Calculations on Cd7MgS6Se2 (space group P3m1, trigonal) with HSE06 yield a calculated smallest direct gap of 1.878 eV.
Calculations on Zn6STe5 (space group P3m1) (+3% biaxial strain in the (10-10) plane) with HSE06 yield a calculated smallest direct gap of 1.185 eV, an energy relative to the unstrained cell of 14.01 meV/atom and a mean in-plane stress, positive in tension of 2.668 GPa.
Calculations on In2Ga2SSe5 (space group P-3m1) with HSE06+D3(BJ) (remark: doubtful) yield a calculated smallest direct gap of 0.711 eV.
With PBEsol, we obtain for ScGaAl2O6 (space group P-3m1) (+3% uniaxial strain along [0001], other dimensions held) a calculated smallest direct gap of 3.197 eV.
Calculations on K2CdGe (space group Cmcm, orthorhombic) with HSE06 yield a calculated smallest direct gap of 0.731 eV.
With LAK, we obtain for KBaGeO3F (space group P-6m2) a calculated smallest direct gap of 3.077 eV.
With GW (G0W0 from r2SCAN), we obtain for YAuOS (space group Cmme) (+1% biaxial strain in the (001) plane) a calculated smallest direct gap of 0.970 eV.
Calculations on SrAg2F8 (space group I422, tetragonal) with GW (G0W0 from PBEsol) yield a calculated smallest direct gap of 5.217 eV and a median energy of the optical transitions of 8.439 eV.
Calculations on Tl3NbO4 (space group I-42m, tetragonal) with DD-r2SCANH yield a calculated smallest direct gap of 3.754 eV.
Calculations on Pb7S6Se (space group R-3, rhombohedral) with mBEEF yield a calculated smallest direct gap of 0.858 eV.
With rSCAN, we obtain for NaLiZnS2 (space group P3m1) (+0.75% biaxial strain in the (0001) plane) a calculated smallest direct gap of 2.377 eV. When unstrained NaLiZnS2 (alloy, P-3m1) is measured, the band gap is 3.41 eV (UV-Vis transmission).
Calculations on rutile tin dioxide (space group P4_2/mnm, tetragonal) with LDA yield a calculated smallest direct gap of 0.849 eV. Experiment gives it a band gap of 3.64 eV.
With r2SCAN+rVV10, we obtain for Al3Ga3S6TeSe2 (space group Cm) (+3% biaxial strain in the (001) plane, other dimensions held) a calculated smallest direct gap of 1.079 eV.
Calculations on Rb2CaMgSb2 (space group P-4m2, tetragonal) ([001] axis strained uniaxially by +0.5%) with SCAN0 yield a calculated smallest direct gap of 2.689 eV, an energy relative to the unstrained cell of 0.043 meV/atom and a uniaxial stress, positive in tension of 0.121 GPa.
Calculations on Ti3ZrS8 (space group R-3m, rhombohedral) with r2SCAN0 yield a calculated smallest direct gap of 1.638 eV.
Calculations on MgCdZn4O6 (space group P3, trigonal) (+3% isotropic strain within the (0001) plane) with GW (G0W0 from r2SCAN) yield a calculated smallest direct gap of 2.495 eV.